MgSr2F6 (I4/mmm) by HSE06 → calculated lowest direct bandgap 8.94 eV, crystal density 4.27 g/cm^3
PtKCs (Pnma) by HSE06 → calculated lowest direct bandgap 2.25 eV
HfNa2Cl6 (P2_1/c) by HSE06 → calculated lowest direct bandgap 5.56 eV
RbLiN2O6 (C2) by HSE06 → calculated lowest direct bandgap 5.54 eV
BiPbTe2Br (R3m) by HSE06 → calculated lowest direct bandgap 1.68 eV
MnLi2F4 (I4/mmm) by r²SCAN+U → calculated lowest direct bandgap 4.61 eV
Ag3K3Sb2 (I-43m) by HSE06 → calculated lowest direct bandgap 1.04 eV
Mn2Cd3O5 (C2/m) by r²SCAN+U → calculated lowest direct bandgap 0.21 eV
LaCs3F6 (P2_1/c) by HSE06 → calculated lowest direct bandgap 7.91 eV
Sn4PdCs4 (C2/c) by HSE06 → calculated lowest direct bandgap 1.06 eV
Bi2RbBrF6 (P-3m1) by HSE06 → calculated lowest direct bandgap 5.17 eV
chalcopyrite MgSiP2 by HSE06 → calculated lowest direct bandgap 2.00 eV; vs lab value: band gap 2.03 eV (chalcopyrite)
CdSr2BaSi2O8 (P-3) by HSE06 → calculated lowest direct bandgap 5.76 eV, crystal density 5.09 g/cm^3, energy relative to competing phases 23 meV per atom
CaTi2O5 (P-1) by HSE06 → calculated lowest direct bandgap 4.84 eV
Be3Cs2TeSe3 (Cc) by HSEsol → calculated lowest direct bandgap 3.26 eV, calculated electronic band gap E_g with SOC included 2.98 eV, crystal density 4.78 g/cm^3, energy relative to competing phases 27 meV per atom
Ga2CaAs2 (R-3m) by HSEsol → calculated lowest direct bandgap 0.51 eV, crystal density 4.88 g/cm^3, energy relative to competing phases -19 meV per atom; vs lab value: Ga2CaAs2 (trigonal): density 4.793 g/cm³ (200 K, calculated from X-ray cell)
HfCaN2 (R-3m) by HSE06 → calculated lowest direct bandgap 2.34 eV, crystal density 7.88 g/cm^3, energy relative to competing phases -185 meV per atom
LuYO3 (R-3) by PBE → calculated lowest direct bandgap 4.35 eV
Ba2CdWO6 (R-3) by HSE06 → calculated lowest direct bandgap 4.85 eV, calculated electronic band gap E_g with SOC included 4.59 eV, crystal density 7.60 g/cm^3, energy relative to competing phases -29 meV per atom
vacancy-ordered double perovskite SnCs2Cl6 (Fm-3m) by HSEsol → calculated lowest direct bandgap 4.15 eV, calculated electronic band gap E_g with SOC included 4.12 eV, crystal density 3.53 g/cm^3, energy relative to competing phases -82 meV per atom; vs lab value: band gap 3.9 eV (vacancy-ordered double perovskite), optical gap 4.89 eV (powder, diffuse reflectance)
(CH5N)(S6)2 (P1) by HSE06 → calculated lowest direct bandgap 2.90 eV
Nowotny–Juza ZnLiN by HSE06 → calculated lowest direct bandgap 1.95 eV; vs lab value: band gap 1.91 eV (at an unstated temperature)
TaLi3O4 (P4/mmm) by r²SCAN → calculated lowest direct bandgap 1.31 eV; vs lab value: TaLi3O4 (alloy, Fm-3m): smallest direct gap 4.95 eV (diffuse reflectance)
FeCsSiO4 (F-43m) by r²SCAN → calculated lowest direct bandgap 2.85 eV